According to r²SCAN, tetragonal Ti5Fe4Rh (P4/mmm) (remark: doubtful) has a magnetization M of 0.16 Bohr magnetons per atom.
According to rVV10, triclinic C38H52N2Te2 (P-1) (remark: doubtful: the cell isn't fully relaxed) has a cell volume per atom of 8.9 Å³ per atom.
At the r²SCAN level, hexagonal CsHfI3 (P63/mmc) shows a mean density of states in a window of roughly ±0.2 eV centred on E_F of 0.520 states/eV per atom.
According to revTPSS, rhombohedral Ag3CuBr8 (R-3m) (at 2 GPa) has a theoretical E_gap of 0.00 eV.
At the GGA-PBEsol level, monoclinic MnSbS2Br (C2/m) shows a cell volume per atom of 22.0 Å³ per atom. In experiments on it, the volume is 23.38 Å³/atom (diffraction).
At the r²SCAN level, orthorhombic Hf2Zr2CrN5 (Immm) (spin-paired calculation) shows a mean density of states in a window of roughly ±0.4 eV centred on E_F of 0.487 states/eV per atom and an energy relative to the FM-initialized state of 1074 meV per Cr atom.
At the DFT-LDA level, monoclinic CsSbF4 (C2) (remark: doubtful: it relaxed to a cell whose proportions differ from the given one's by over 8%) shows a ΔH_f of -2.73 eV atom⁻¹.
According to GGA-PBEsol, cubic FrKAlAgCl6 (F-43m) has a theoretical E_gap of 2.05 eV.
According to SevenNet-0 (machine-learned potential), orthorhombic Na4Ga3Ge (Pmm2) has a polycrystalline shear modulus in the Voigt-Reuss-Hill approximation of 6.04 GPa, a Hill Young's modulus E_H of 16.05 GPa, a Poisson's ratio (Voigt–Reuss–Hill average) of 0.328, a longitudinal sound velocity v_l (polycrystalline) of 2.889 km s⁻¹, a transverse wave speed c_T in a polycrystalline solid of 1.460 km s⁻¹ and a θ_D from elastic constants of 161.7 K.
At the LDA+U level, NiF3 (Pm-3m) (on the lattice of TiF3) shows a magnetization M of 0.25 Bohr magnetons per atom.
According to MS2, tetragonal SnSe (I4/m) (at 1 GPa) has a theoretical direct band gap of 1.203 eV. As measured, SnSe (Pnma) at ambient pressure has a smallest direct gap of 1.3 eV.
At the r²SCAN level, Ba3Mg2Cu2Bi4 (P-3m1) (-2% biaxial strain in the (0001) plane) shows a lattice parameter a of 4.690 Å, a c lattice constant of 18.11 Å, a ρ_calc of 6.852 g/cc, a mean nearest-neighbor separation of 3.003 Å, a shortest Ba nearest-neighbour distance of 3.530 Å and a largest Ba–ligand distance in the first coordination shell of 3.633 Å.
According to SevenNet-l3i5 (machine-learned potential), monoclinic Na3RuF7 (Cm) has a polycrystalline shear modulus in the Voigt-Reuss-Hill approximation of 10.08 GPa, a Hill Young's modulus E_H of 27.00 GPa, a Poisson's ratio (Voigt–Reuss–Hill average) of 0.339, a longitudinal sound velocity v_l (polycrystalline) of 3.616 km s⁻¹, a transverse wave speed c_T in a polycrystalline solid of 1.784 km s⁻¹ and a θ_D from elastic constants of 244.8 K.
According to PET-OMat-S (machine-learned potential), orthorhombic K4Ca4AsP3 (Amm2) has a cell volume per atom of 32.3 Å³ per atom.
At the N12-SX level, Y2AsSb (P3m1) shows a theoretical E_gap of 0.00 eV.
According to HSE, cubic K4Ta3NbO12 (Im-3m) (+1% biaxial strain parallel to (111)) has a theoretical E_gap of 3.23 eV.
According to PET-OMAD-S (machine-learned potential), trigonal TlSnSbBr6 (P312) has a bulk modulus B_0 of 15 GPa.
According to r²SCAN, hexagonal TiWIr6 (P-6m2) has a ρ_calc of 20.03 g/cc, a mean nearest-neighbor separation of 2.709 Å, a lattice parameter a of 5.487 Å, a c lattice constant of 4.404 Å and an average distance from the W site to its 12 nearest neighbors of 2.729 Å.
According to HSE, ZnMn2TiO6 (R3) has a ΔH_f of -2.17 eV atom⁻¹.
At the HSE level, Sc4GaC2Pb (P-6m2) shows a bulk modulus B_0 of 96 GPa.
At the GGA-PBEsol level, tetragonal Hf2ZrGeO8 (I-42m) (remark: doubtful) shows an average distance from the Ge site to its 4 nearest neighbors of 1.784 Å.
At the GGA-PBEsol level, trigonal ordered Sc0.5In0.5N (P3m1) (-3.6% [0001] uniaxial strain) shows a theoretical E_gap of 0.73 eV.
According to GGA-PBEsol, Mg2Hg2ZnS5 (R3m) has a ΔH_f of -0.77 eV atom⁻¹.
According to GGA-PBEsol, monoclinic TiMo (C2/m) has a mean density of states in a window of roughly ±0.2 eV centred on E_F of 1.262 states/eV per atom, a polycrystalline shear modulus in the Voigt-Reuss-Hill approximation of 45.52 GPa, a Hill Young's modulus E_H of 126.0 GPa, a Poisson's ratio (Voigt–Reuss–Hill average) of 0.385, a longitudinal sound velocity v_l (polycrystalline) of 5.613 km s⁻¹ and a transverse wave speed c_T in a polycrystalline solid of 2.431 km s⁻¹.